How well do first-principles methods describe NaBe2(BO3)F2 (C2)?

Volume
- measured: 10.66 Å³/atom (diffraction)
- calculated, r2SCAN: 10.47 Å³/atom
- calculated, r2SCAN+rVV10: 10.14 Å³/atom